Compound	Symmetry	System	measured	Theory	Remark	V/N [A^3/atom]
NiPdGeSi	Pm, #6	-	-	r2SCAN meta-GGA	-	14
Zr3TiO8	Amm2, #38	at 8 GPa	-	rigid-ion Morse (force field)	doubtful	10
As	Im-3m, #229	at 0.5 GPa	As (R-3m) at ambient pressure: volume = 21.33 Å³/atom (78 K, diffraction)	DFT (PBE)	-	19
Li2GeO3	Cmc2_1, #36	+1% biaxial strain parallel to (010)	unstrained Li2GeO3 (Cmc21): volume = 10.66 Å³/atom (diffraction)	rigid-ion Morse (force field)	-	11
Au2BiScO4	P-3m1, #164	-0.75% biaxial strain parallel to (0001)	-	AM05	-	16
Ni3Ag3Sn2	Pmm2, #25	[001] axis strained uniaxially by -1.6%	-	DFT (PBE)	-	16
S	Pm-3m, #221	-	S (Fddd): volume = 25.76 Å³/atom (298 K, diffraction)	AM05	-	16
IrAl5	R-3c, #167	-0.8% biaxial strain parallel to (0001)	-	DFT (PBEsol)	-	15
LaScO3	P3m1	-	LaScO3 (Pnma): volume = 13.31 Å³/atom (diffraction)	SevenNet-l3i5 (machine-learned potential)	-	14
LiBiSeTe	Pmn2_1, #31	[001] axis strained uniaxially by +3%	-	DFT (PBEsol)	-	27
L11 PtPd	-	at 3 GPa	-	MACE-MPA-0 (machine-learned potential)	-	15
GaB5N4P2	Amm2, #38	-	-	PBE+D3(BJ)	-	12
cubic CsSnI3	Pm-3m, #221	-	CsSnI3 (Pnma): volume = 43.59 Å³/atom (300 K, diffraction)	r2SCAN meta-GGA	-	48
Hf5ZrN6	P-6m2, #187	-1% biaxial strain parallel to (0001)	-	DFT (PBEsol)	-	11
KSc2AgSe4	P2/m	-	-	DFT (PBEsol)	-	23
In6Al2P7As	P3m1, #156	-	-	DFT (PBEsol)	-	24
Cs2AgSbI6	P4/mmm, #123	[110] axis strained uniaxially by -0.75%	-	DFT (PBE)	-	45
TiTaSi4	Amm2, #38	[010] axis strained uniaxially by +1%	-	DFT (PBEsol)	-	14
LaTa3O9	C2/m	+0.8% uniaxial strain along [001]	unstrained LaTa3O9 (Pnma): volume = 12.11 Å³/atom (diffraction)	SevenNet-0 (machine-learned potential)	-	14
fluorite-type Al2Cu	Fm-3m, #225	-	Al2Cu (I4/mcm): volume = 14.96 Å³/atom (diffraction)	DFT-LDA	-	15
β-Si3N4	-	-2.4% biaxial strain parallel to (0001)	unstrained Si3N4 (P63/m): volume = 10.39 Å³/atom (200 K, diffraction)	DFT (PBEsol)	-	10
CdS	R3m, #160	-	CdS (F-43m): volume = 24.81 Å³/atom (diffraction)	DFT (PBE)	-	26
Hg5S2Se2Te	R3m, #160	-	-	RPBE	-	32
GeHf3O8	Immm, #71	-	-	DFT (PBEsol)	-	12